Calculated properties

When cubic zirconium nitride is calculated with PBEsol, the near-Fermi-level density of states (DOS, window half-width ≈ 0.2 eV) is 0.326 states/eV per atom, the average vF is 10.37 10⁵ m/s, the polycrystalline shear modulus in the Voigt-Reuss-Hill approximation is 161.9 GPa, the Young's modulus (Voigt–Reuss–Hill average) is 404.9 GPa, the elastic stiffness c12 is 110.1 GPa and the elastic stiffness c44 is 124.0 GPa. Experimentally, it has a shear modulus of 160 GPa, a Young's modulus of 510 GPa (fcc), a C12 of 88 GPa (rock salt) and a C44 of 138 GPa (295 K, neutron scattering).
We ran revTPSS on Ti2NbAl5 (Pmm2) and found that its near-Fermi-level density of states (DOS, window half-width ≈ 0.2 eV) is 0.469 states/eV per atom.